| Crystal | Symmetry | Case | Theory | Remark | Result | measured |
|---|---|---|---|---|---|---|
| CoFe2O4 | Fd-3m, cubic | (001) plane strained biaxially by +1% | SevenNet-0 (machine-learned potential) | - | volume 11 Å³ per atom | - |
| HAlO2 | Pa-3, cubic | ε = +2.4% along [001], all other strain components zero | r2SCAN | - | hole mass (harmonic mean over directions) 1.130 m_e; energy relative to the unstrained cell 5.305 meV/atom; uniaxial stress, positive in tension 10.13 GPa | - |
| ScPb2TaO6 | Pmm2, orthorhombic | Pmm2-type order, 67% pairs of dissimilar atoms | MACE-MPA-0 (machine-learned potential) | - | highest zone-centre vibration of the computed cell 786.6 cm⁻¹; energy relative to the Amm2 order -3.064 meV/atom | - |
| TlGaBi2 | P3m1, trigonal | - | SCAN | doubtful | mean Fermi velocity 3.364 10⁵ m/s | - |
| anti-Ruddlesden-Popper Ca4Sb2O | - | +1.6% biaxial (001) strain at constant perpendicular cell length | PBE+D3(BJ) | - | hole mass (harmonic mean over directions) 0.313 m_e; energy relative to the unstrained cell 5.129 meV/atom; mean in-plane stress, positive in tension 1.958 GPa | - |
| chalcopyrite MgSiAs2 | I-42d | - | LDA | - | mean electron effective mass 0.33 electron masses | - |
| AuTlS2 | P3m1 | - | LDA | - | density of states within about 0.2 eV of the Fermi level 0.372 states/eV per atom; mean Fermi velocity 2.987 10⁵ m/s | - |
| TaNbN2 | P3m1 | - | PET-MAD-S 1.6 (machine-learned potential) | - | lowest optical phonon at the zone centre (negative if imaginary) 107.8 cm⁻¹ | - |
| Mg3F2Br4 | I4/mmm, tetragonal | (001) plane strained biaxially by +1.2% | HSE06@PBE | - | theoretical band gap 4.5 eV | - |
| WMoS4 | Pm | +1% biaxial strain in the (001) plane, other dimensions held | LDA | doubtful | mean electron effective mass 0.59 electron masses | - |
| CuAu-type GaInAs2 | - | (001) plane strained biaxially by +1% | PBE | - | volume 27 Å³ per atom | - |
| Co5Ni | P2/m, monoclinic | (001) plane strained biaxially by -1.5% | PBEsol | - | net magnetic moment 1.4 μB per atom | - |
| Ga2PSb | R3m, rhombohedral | under 8 GPa | PET-MAD-S 1.6 (machine-learned potential) | - | volume 22 Å³ per atom | - |
| VSiC2 | P63mc | - | r2SCAN | - | density of states within about 0.2 eV of the Fermi level 0.454 states/eV per atom | - |
| Al4SeS3 | P3m1, trigonal | - | PBEsol | - | theoretical smallest direct gap 2.256 eV | - |
| CsAsF6 | R-3, rhombohedral | - | PBE0@PBE | - | theoretical band gap 9.1 eV | - |
| BiSbSe3 | R3m, rhombohedral | - | rev-vdW-DF2 | - | volume 28 Å³ per atom | - |
| YScAlN3 | P3m1 | - | PET-MAD-S 1.6 (machine-learned potential) | - | formation energy -1.7 eV per atom | - |
| wurtzite AlSb | P63mc | - | r2SCAN+D3(BJ) | - | shear modulus (Hill average) 31.82 GPa; Young's modulus (Hill average) 80.66 GPa; elastic constant C11 104.9 GPa; elastic constant C12 39.37 GPa; elastic constant C13 27.27 GPa | AlSb (F-43m): shear modulus = 32.5 GPa (isotropic average), Young's modulus = 83 GPa (polycrystal, 298 K) |
| Ga2ScN3 | P63mc | on the lattice of Ga2AlN3 | HSE06 | - | theoretical band gap 4.0 eV | - |
| SnSiO4 | Cmmm | - | LDA (VWN) | - | theoretical band gap 1.7 eV | - |
| α-LiGaO2 | R-3m | - | HSE06@PBE | - | theoretical band gap 5.7 eV | LiGaO2 (orthorhombic, Pna21): band gap = 5.6 eV |
| Li12Ga4SO11 | Amm2, orthorhombic | - | PBEsol | without LO-TO splitting | highest zone-center phonon frequency 693 cm⁻¹ | - |
| Bi2S3 | Pnma | -2% uniaxial strain along [010] | PBE+D3(BJ) | doubtful | hole mass (harmonic mean over directions) 1.487 m_e | - |
| PdNi3Si2 | P-3m1 | at 6 GPa | r2SCAN | - | theoretical band gap 0.0 eV | - |
| TaTe2 | R-3m, rhombohedral | - | PET-OMat-S (machine-learned potential) | doubtful: it includes the strain energy of another functional's geometry | formation energy -0.3 eV per atom | - |
| marcasite-type RuSb2 | Pnnm, orthorhombic | - | MACE-MPA-0 (machine-learned potential) | - | volume 22 Å³ per atom | volume = 21.05 Å³/atom (diffraction) |
| LaGe2SbTe5 | P3m1, trigonal | fixed YGe2SbTe5 cell | HSEsol | - | theoretical band gap 0.8 eV | - |
| Si4GeSn3 | P2 | +1% uniaxial strain along [010] | PET-MAD-S 1.6 (machine-learned potential) | - | energy relative to the unstrained cell 0.553 meV/atom; uniaxial stress, positive in tension 0.689 GPa | - |
| GeCO4 | F-43m | - | PBE | - | lowest optical phonon at the zone centre (negative if imaginary) -256.7 cm⁻¹; mean electronic relative permittivity 2.633 | - |
| L10 NiZn | P4/mmm, tetragonal | (001) plane strained biaxially by +2% | PBEsol | - | volume 11 Å³ per atom | unstrained NiZn (P4/mmm): volume = 12.19 Å³/atom (diffraction) |
| Co3Pd5Ni2 | P3m1 | -1.5% uniaxial strain along [11-20] | EAM (force field) | - | volume 13 Å³ per atom | - |